{"compound": "Zr₂Cr₂CN₃", "space_group": "Imm2", "system": "spin-unpolarized", "method": "vdW-DF-C09", "density of states within about 0.4 eV of the Fermi level [states/eV per atom]": 0.556}
{"compound": "CuCoC₄N₄Se₄", "space_group": "I4̄", "method": "LDA", "density of states within about 0.4 eV of the Fermi level [states/eV per atom]": 0.420, "spin polarisation near the Fermi level [%]": -38.91, "largest spin moment on one atom [μB]": 2.482}
{"compound": "Sc₈HfP₆", "space_group": "R3̄", "system": "at 1.5 gigapascals", "method": "HSE06", "density of states within about 0.4 eV of the Fermi level [states/eV per atom]": 0.345}
{"compound": "Pu", "space_group": "I4/mmm", "method": "PBEsol", "density of states within about 0.4 eV of the Fermi level [states/eV per atom]": 3.028, "shear modulus (Hill average) [GPa]": 29.09, "Young's modulus (Hill average) [GPa]": 74.78, "largest spin moment on one atom [μB]": 4.326, "Poisson's ratio (Hill average)": 0.286, "longitudinal speed of sound in a polycrystal [km/s]": 2.140, "lab value": "Pu (P21/m): Young's modulus = 96.1 GPa, Poisson's ratio = 0.21 (polycrystal, 295 K); Pu (alpha, P21/m): longitudinal speed of sound = 2.255 km/s (298 K); Pu (α, P21/m): shear modulus = 42.17 GPa (resonance)"}
{"compound": "Sc₂IrCrO₈", "space_group": "Cmmm", "method": "vdW-DF-cx", "density of states within about 0.4 eV of the Fermi level [states/eV per atom]": 0.465, "spin polarisation near the Fermi level [%]": 21.19, "largest spin moment on one atom [μB]": 1.423}
{"compound": "Hf₆P₃Se₄S₂", "space_group": "C2/m", "method": "BEEF-vdW", "density of states within about 0.4 eV of the Fermi level [states/eV per atom]": 0.284}
{"compound": "In₅GaTe₈", "space_group": "I4̄", "system": "-1.5% [001] uniaxial strain", "method": "PBEsol", "density of states within about 0.4 eV of the Fermi level [states/eV per atom]": 0.280, "energy relative to the unstrained cell [meV/atom]": 0.716, "uniaxial stress, positive in tension [GPa]": -0.487}
{"compound": "YW₄Cu₃O₁₂", "space_group": "Im3̄", "system": "in the unit cell of YCr₄Cu₃O₁₂", "method": "r2SCAN+rVV10", "density of states within about 0.4 eV of the Fermi level [states/eV per atom]": 0.377}
{"compound": "NpNi₂", "space_group": "R3̄m", "system": "+0.5% [0001] uniaxial strain", "method": "PBEsol", "density of states within about 0.4 eV of the Fermi level [states/eV per atom]": 1.950}
{"compound": "Fe₇InCN", "space_group": "P4/nmm", "method": "HSE06", "density of states within about 0.4 eV of the Fermi level [states/eV per atom]": 0.270, "spin polarisation near the Fermi level [%]": -57.50, "largest spin moment on one atom [μB]": 3.253}
{"compound": "Cr₂ZrS₄", "space_group": "C2/m", "system": "ferromagnetic (010) planes stacked antiferromagnetically", "method": "r²SCAN", "density of states within about 0.4 eV of the Fermi level [states/eV per atom]": 0.493, "largest spin moment on one atom [μB]": 3.289, "energy relative to the ferromagnetic start [meV per Cr atom]": 34.79}
{"compound": "AlCrRh₄Ga₂", "space_group": "P4/mmm", "method": "r²SCAN", "density of states within about 0.4 eV of the Fermi level [states/eV per atom]": 0.454, "largest spin moment on one atom [μB]": 3.124}
{"compound": "C₆H₁₄AgN₄O₁₂", "space_group": "P1̄", "system": "(001) biaxial strain, ε = +1%", "method": "r²SCAN", "remark": "doubtful: the average over energy may be far from the value at the Fermi level itself, and can even change the other way", "density of states within about 0.4 eV of the Fermi level [states/eV per atom]": 0.085}
{"compound": "AgPd₃Au₂Sn₈", "space_group": "Pm", "method": "r²SCAN", "density of states within about 0.4 eV of the Fermi level [states/eV per atom]": 0.349}
{"compound": "Cs₄RbKBi₂", "space_group": "P6̄2m", "method": "BEEF-vdW", "density of states within about 0.4 eV of the Fermi level [states/eV per atom]": 0.874}
{"compound": "Hf3TaS2Te5Se", "space_group": "Pm", "method": "MS-B86bl", "density of states within about 0.4 eV of the Fermi level [states/eV per atom]": 0.381}